Simulation summary

formula	space group	system	method	remark	result	experiment
rhombohedral Bi2 Sb1 Sc1 Se6	R3m	-	PET-OMAD-S+D3(BJ) (machine-learned potential)	-	formation energy -0.66 eV per atom	-
monoclinic Cd4 S1 Se1 Te2	Pm	-	DFT-PBE	-	bulk modulus 41 GPa	-
monoclinic sodium silicide	C2/c	+0.8% (001) biaxial strain	DFT-PBEsol	-	volume 23.2 Å³ per atom	unstrained NaSi (C2/c): volume 24.23 Å³/atom (293 K, diffraction)
KScHf2O6	Pmm2	-	PBE+U	-	calculated band gap 3.71 eV	-
hexagonal Co2 Cu1 Ni1	P-6m2	-	DFT (LDA)	-	net magnetic moment 0.97 μB per atom	-
S3 Sb2 Sc2 Te3	-	2D form	SCAN	-	calculated band gap 1.03 eV	-
tetragonal Al1 In1 Li2 S4	I-4	-	DFT-PBEsol	-	hole mass (harmonic mean over directions) 0.703 m_e	-
Ge5SeTe4	I4/mmm	-	DFT-r2SCAN	-	formation energy -0.01 eV per atom	-
orthorhombic titanium orthosilicate	Cmmm	-	DFT-PBE	-	density 4.138 g/cm³; mean distance to the nearest neighbour 1.840 Å; lattice constant a 6.295 Å; lattice constant b 6.360 Å; lattice constant c 2.805 Å; mean distance from the Ti site to its 6 nearest neighbours 1.958 Å	-
monoclinic In2 S1 Te1	Cm	-	DFT-PBE	-	volume 30.5 Å³ per atom	-
monoclinic Ga5 In1 N6	Cm	-	DFT (LDA)	doubtful: it includes the strain energy of another functional's geometry	formation energy -0.60 eV per atom	-
rhombohedral Co1 O2 Pt1	R-3m	uniaxial [0001] strain of +2%	DFT-PBE	doubtful	density of states within about 0.2 eV of the Fermi level 0.205 states/eV per atom	-
Gd2O2Se	P-3m1	+0.75% uniaxial strain along [0001]	SevenNet-l3i5+D3(BJ) (machine-learned potential)	-	volume 17.8 Å³ per atom	unstrained Gd2O2Se (P-3m1): volume 17.81 Å³/atom (diffraction)
monoclinic Co1 Pt3 Si4	Pm	-	PET-OMat-S (machine-learned potential)	-	bulk modulus 181 GPa	-
alpha-Ti	P63/mmc	+1.5% uniaxial strain along [1-100], other dimensions held	MEAM (force field)	without LO-TO splitting	highest zone-center phonon frequency 251 cm⁻¹	-
trigonal Al4 As6 Ga1 In1	P3m1	-	GLLB-SC	-	mean electron effective mass 0.11 electron masses	-
indium antimonide	-	same cell size and shape as GaSb	DFT (LDA)	-	Poisson's ratio (Hill average) 0.415; longitudinal speed of sound in a polycrystal 4.367 km/s; transverse speed of sound in a polycrystal 1.661 km/s; elastic Debye temperature 184.3 K	unstrained InSb (F-43m): longitudinal speed of sound 3.8 km/s, transverse speed of sound 1.91 km/s (293 K), Debye temperature 200 K (calorimetric, limit at 0 K); unstrained InSb (sphalerite, F-43m): Poisson's ratio 0.27
orthorhombic Ag1 Cu2 Sn1	Amm2	+1.5% (100) biaxial strain	PW91	-	density of states within about 0.2 eV of the Fermi level 0.256 states/eV per atom	-
orthorhombic Hf11 O24 V1	Pmm2	-	CHGNet 0.3.0 (machine-learned potential)	-	lowest optical phonon at the zone centre (negative if imaginary) -46.54 cm⁻¹	-
orthorhombic Co1 Cs1 S3 Tm1	Cmcm	-	DFT-PBE	-	formation energy -1.56 eV per atom	-
trigonal Ge3 Si1	P3m1	-	DFT (LDA)	-	calculated band gap 0.00 eV	-
monoclinic C5 Nb2 Ta3	C2/m	-1.2% (010) biaxial strain	AM05	-	density of states within about 0.2 eV of the Fermi level 0.319 states/eV per atom	-
Nd3MnGaS7	P63	-	DFT-PBE	-	formation energy -1.84 eV per atom	-
Heusler VNi$_2$Sn	-	-	DFT-PBE	not the ground state	density 8.611 g/cm³; mean distance to the nearest neighbour 2.620 Å; lattice constant a 6.050 Å; mean distance from the V site to its 8 nearest neighbours 2.620 Å	a = 6.035 Å (diffraction)
ScGaN2	P-6m2	on the lattice of ScAlN2	DFT-PBEsol	-	mean distance to the nearest neighbour 2.030 Å; mean distance from the Ga site to its 5 nearest neighbours 2.084 Å	-
orthorhombic Ba2 Ga1 Nb1 O6	Pmm2	-	WC	-	mean electron effective mass 0.66 electron masses	-
tetragonal Cu2 Hf1 Se4 Zn1	I-42m	-	DFT-r2SCAN	doubtful	hole mass (harmonic mean over directions) 1.574 m_e	-
monoclinic Al1 As3 In2	Pm	uniaxial [100] strain of +1.2%	DFT-PBE	doubtful: the gap is so narrow that the bands may be inverted	hole mass (harmonic mean over directions) 0.047 m_e	-
cubic Cu1 O3 W1	Pm-3m	same cell size and shape as LiWO$_3$	DFT-PBEsol	-	mean distance to the nearest neighbour 2.093 Å; mean distance from the Cu site to its 12 nearest neighbours 2.734 Å	-
monoclinic N2 O1 Si1 Zr1	Cc	-	DFT-r2SCAN	-	density 3.526 g/cm³; mean distance to the nearest neighbour 1.727 Å; lattice constant a 10.10 Å; lattice constant b 5.701 Å; lattice constant c 5.346 Å; β of the conventional cell 91.12 °	-
rock-salt barium oxide	Fm-3m	-	MACE-MPA-0+D3(BJ) (machine-learned potential)	-	volume 21.3 Å³ per atom	-
trigonal Co1 Cu1 Ga3	P3m1	-	DFT-r2SCAN	-	density of states within about 0.2 eV of the Fermi level 0.273 states/eV per atom	-